Task: estimate the HSE06 result for Ba<sub>3</sub>Si<sub>6</sub>O<sub>12</sub>N<sub>2</sub> (space group P-3).
Answer: calculated least direct gap 6.61 eV and calculated band gap with spin-orbit coupling 6.35 eV
In the lab, it shows an optical gap of 5.25 eV (powder, Tauc plot with exponent 1/2, diffuse reflectance).

Task: estimate the HSE06 result for lithium carbide (Li<sub>2</sub>C<sub>2</sub>) (space group Immm).
Answer: calculated least direct gap 4.76 eV, density 1.36 g/cm³ and energy above competing phases 24 meV/atom
In experiments on it, the density is 1.31 g/cm³ (orthorhombic, X-ray).

Task: estimate the HSE06 result for SrGa2S4 (space group Cccm).
Answer: calculated least direct gap 3.94 eV

Task: estimate the HSE06 result for Mg3CdS4 (space group P-43m).
Answer: calculated least direct gap 3.77 eV and calculated band gap with spin-orbit coupling 3.74 eV

Q: What does HSE06 give for potassium bismuth sulfide (KBiS<sub>2</sub>) (space group R-3m)?
A: The calculated least direct gap is 2.46 eV and the calculated band gap with spin-orbit coupling is 1.53 eV.
As measured, KBiS2 (R-3m) has a band gap of 1.55 eV (powder, diffuse reflectance). As measured, KBiS2 (alloy, Fm-3m) has a band gap of 1.23 eV (diffuse reflectance).

Q: What does HSE06 give for Sr<sub>4</sub>PbAs<sub>4</sub> (space group P-43n)?
A: The calculated least direct gap is 0.95 eV.

Task: estimate the HSE06 result for BaPb<sub>2</sub>O<sub>2</sub>Te (space group P2<sub>1</sub>/m).
Answer: calculated least direct gap 2.31 eV and calculated band gap with spin-orbit coupling 1.97 eV

Q: What does HSE06 give for BiGaO4 (space group Cmmm)?
A: The calculated least direct gap is 0.85 eV.

Q: What does HSE06 give for NaLi<sub>2</sub>BO<sub>3</sub> (space group Pmmn)?
A: The calculated least direct gap is 6.39 eV.

Task: estimate the HSE06 result for SrSn<sub>3</sub>Se<sub>4</sub> (space group R-3m).
Answer: calculated least direct gap 0.45 eV

Q: What does HSE06 give for Ca<sub>3</sub>GeH<sub>2</sub> (space group Cmcm)?
A: The calculated least direct gap is 0.80 eV and the calculated band gap with spin-orbit coupling is 0.79 eV.

Q: What does HSE06 give for lead cyanamide (PbCN<sub>2</sub>) (space group Pnma)?
A: The calculated least direct gap is 2.87 eV and the calculated band gap with spin-orbit coupling is 2.37 eV.

Q: What does HSE06 give for Mn2Os(CN)6 (space group P-31m, No. 162)?
A: The calculated least direct gap is 4.33 eV.

Q: What does HSE06 give for O3-NaScO<sub>2</sub>?
A: The calculated least direct gap is 6.54 eV.

Task: estimate the HSE06 result for CsSb<sub>2</sub>S<sub>4</sub> (space group P-1).
Answer: calculated least direct gap 2.32 eV and calculated band gap with spin-orbit coupling 1.92 eV
Experimentally, CsSb2S4 (P-1) has a band gap of 2.05 eV (experimental gap quoted from McCarthy and Kanatzidis).

Task: estimate the HSE06 result for Cd<sub>4</sub>TeS<sub>3</sub> (space group P-43m).
Answer: calculated least direct gap 1.63 eV

Q: What does HSE06 give for Zn2GeO4 (space group Pnma)?
A: The calculated least direct gap is 4.04 eV.
When Zn2GeO4 (R-3) is measured, the band gap is 4.9 eV (300 K).

Task: estimate the HSE06+D3 result for Rb2PbO3 (space group Cmc21).
Answer: calculated least direct gap 2.92 eV, calculated band gap with spin-orbit coupling 2.91 eV, density 6.05 g/cm³ and energy above competing phases -41 meV/atom
Experimentally, Rb2PbO3 (Pnma) has a density of 5.84 g/cm³ (single crystal, X-ray density, X-ray diffraction).

Q: What does HSE06 give for actinium oxide (Ac<sub>2</sub>O<sub>3</sub>) (space group P-3m1)?
A: The calculated least direct gap is 5.21 eV and the calculated band gap with spin-orbit coupling is 4.80 eV.

Task: estimate the HSE06 result for SrPbO<sub>2</sub> (space group P2<sub>1</sub>/m).
Answer: calculated least direct gap 1.98 eV

Q: What does HSE06 give for CuCd<sub>2</sub>AlSe<sub>4</sub> (space group I-42m)?
A: The calculated least direct gap is 1.81 eV.

Task: estimate the HSE06 result for PZT 60/40 (Pb<sub>5</sub>Zr<sub>3</sub>Ti<sub>2</sub>O<sub>15</sub>) (space group Cm).
Answer: calculated least direct gap 3.86 eV and calculated band gap with spin-orbit coupling 3.62 eV

Task: estimate the HSE06 result for Sb<sub>2</sub>TeS<sub>2</sub> (space group Pnma).
Answer: calculated least direct gap 1.83 eV

Task: estimate the r2SCAN result for high-temperature clinoenstatite (magnesium metasilicate) (space group C2/c).
Answer: calculated least direct gap 5.65 eV
In experiments on MgSiO3 (enstatite, Pbca), the band gap is 8.8 eV (300 K, normal-incidence specular reflectance).

Task: estimate the r2SCAN+U result for MgZnFe2Ti2(PO4)6 (space group R3).
Answer: calculated least direct gap 2.97 eV

Task: estimate the HSE06 result for K<sub>2</sub>SnSe<sub>2</sub> (space group P2<sub>1</sub>/c).
Answer: calculated least direct gap 1.71 eV and calculated band gap with spin-orbit coupling 1.69 eV

Task: estimate the HSE06 result for SrCaSn (space group Pnma).
Answer: calculated least direct gap 0.65 eV and calculated band gap with spin-orbit coupling 0.61 eV

Task: estimate the HSE06 result for MgHgSeS (space group R3m).
Answer: calculated least direct gap 1.24 eV and calculated band gap with spin-orbit coupling 1.12 eV

Task: estimate the HSE06 result for indium tantalate (InTaO<sub>4</sub>) (space group C2/c).
Answer: calculated least direct gap 4.66 eV

Q: What does HSE06 give for Zn<sub>5</sub>Al<sub>2</sub>S<sub>8</sub> (space group I-4m2)?
A: The calculated least direct gap is 3.63 eV.

Task: estimate the HSE06 result for Ag<sub>2</sub>InBO<sub>4</sub> (space group I-4).
Answer: calculated least direct gap 1.76 eV and calculated band gap with spin-orbit coupling 1.36 eV

Task: estimate the HSE06 result for CdZn<sub>4</sub>S<sub>5</sub> (space group I-4).
Answer: calculated least direct gap 3.09 eV and calculated band gap with spin-orbit coupling 3.06 eV
Measurements on CdZn4S5 (alloy, F-43m) find a band gap of 3.25 eV (film, 190 nm, optical absorption).